Simulation summary

r²SCAN+U gives FeTi(BO3)2 (R-3) a calculated density of 3.93 g/cm^3 and an energy above the lowest-energy combination of other phases of -1 meV per atom. r²SCAN+rVV10 predicts that MnAg6O2 (P-3m1) has a calculated density of 9.20 g/cm^3, an E_coh per atom of 3.78 eV/atom and a density of states at the Fermi level of 0.32 per eV per atom. r²SCAN predicts that RbTlBiF6 (P2_1/c) has a calculated density of 6.37 g/cm^3, an energy above the lowest-energy combination of other phases of 26 meV per atom and an E_coh per atom of 3.66 eV/atom. r²SCAN+rVV10 predicts that ScMoSbO6 (C2/c) has a ΔEf of -2.43 eV/atom. r²SCAN gives TaRh3Ge3 (Ia-3d) a ΔEf of -0.24 eV/atom. r²SCAN gives TaMnAl(301) surface (Imma) a work function φ of 4.16 eV. r²SCAN predicts that Au2HfO5 (P21/c) has a calculated electronic band gap of 1.45 eV. r²SCAN predicts that Th2TaIr5O2 (I4/mmm) has a volume per atom of 17.2 Å³/atom. r²SCAN+U predicts that Cu2ZnMn(AsO4)2 (P21/m) has a ΔEf of -1.38 eV/atom. r²SCAN+rVV10 predicts that AuTaSbS5 (P-1) has a calculated minimum direct band gap of 1.33 eV. r²SCAN gives VMoO5 (P4/n) a volume per atom of 13.4 Å³/atom. As measured, it has a volume of 13.30 Å³/atom (diffraction). r²SCAN+rVV10 predicts that CrMnAsF (R-3m) has a magnetization M of 0.00 Bohr magnetons per atom. r²SCAN+rVV10 predicts that PN (Pca2_1) (non-spin-polarized) has a ΔEf of -0.08 eV/atom. r²SCAN predicts that AgMg2Ga2NOF12(001) surface (Cm) (remark: may be polar) has a surface energy per unit area of 0.45 J/m^2. HSE06 predicts that InGa3N4 (Pmc21) has a calculated electronic band gap of 2.25 eV. Experiment gives InGa3N4 (alloy, P63mc) a band gap of 2.55 eV (film, 105 nm, 295 K, optical transmission). PBEsol predicts that Co3Ni2Rh6Be2Al3 (P4/mmm) (remark: the magnetic order is undecided) has a magnetization M of 0.43 Bohr magnetons per atom. r²SCAN+rVV10 gives Cu18Zn2O15 (C2) a maximum atomic magnetic moment μ_max of 0.59 μ_B, a magnetization of 0.00 T and a magnetic energy difference ΔE = E_other − EFM (lowest-energy other order) of -25 meV per magnetic atom. r²SCAN+rVV10 predicts that AlSnAsO4 (P42/m) has a volume per atom of 13.3 Å³/atom. r²SCAN+DMFT at 600 K with a fixed double counting, paramagnetic gives ScRuAs (P-62m) a paramagnetic DMFT band gap of 0.0 eV, a DMFT quasiparticle mass enhancement m*/mb of 1.09, a Sommerfeld constant per formula unit calculated within DMFT of 2.0 mJ/(mol K²), a largest unscreened (instantaneous) local moment along one axis within DMFT of 1.43 μ_B and a largest PM-state long-lived site magnetic moment along one axis calculated with DMFT of 0.08 μ_B. r²SCAN gives Cu5ScO4 (P21/c) a ΔEf of -1.28 eV/atom. r²SCAN predicts that PaTiN3 (Pnma) has a magnetization M of 0.00 Bohr magnetons per atom. r²SCAN predicts that Li3Fe4As3P (P4mm) has a ΔEf of -0.42 eV/atom. r²SCAN+rVV10 predicts that Fr3RbPt2BiSb3(100) surface (Pm) has a surface energy per unit area of 0.26 J/m^2. r²SCAN predicts that HfAlC (P-1) has a calculated electronic band gap of 0.00 eV. PBEsol predicts that Co2Rh (Pnma) has a volume per atom of 11.6 Å³/atom. a fit to the RPA's screening (on r²SCAN's bands) predicts that CrVO4-type AlPO4 has a screening parameter μ of 1.51 Å⁻¹. r²SCAN predicts that Si17As12(210) surface (F-43m) has a surface energy per unit area of 0.65 J/m^2. r²SCAN predicts that TiMo4Ga2 (Pm) has a magnetization M of 0.00 Bohr magnetons per atom. r²SCAN+rVV10 gives TaCN3 (P63/m) a volume per atom of 10.6 Å³/atom. r²SCAN+rVV10 predicts that BiGaO2 (P21) has a magnetization M of 0.00 Bohr magnetons per atom. r²SCAN+rVV10 predicts that Sn2SiO4 (P2) has a calculated density of 4.61 g/cm^3, an energy above the lowest-energy combination of other phases of 177 meV per atom and an E_coh per atom of 5.28 eV/atom. r²SCAN gives LaNi3Sb2O12 (P-3) a volume per atom of 11.4 Å³/atom.